Mn3Ni20P6 (Fm-3m): theory against experiment

Lattice constant a. In the lab it is 11.085 Å (C6Cr23 type) and 11.082 Å (295 K, Guinier-Hägg powder XRD). Calculations give 11.03 Å with GGA-PBE.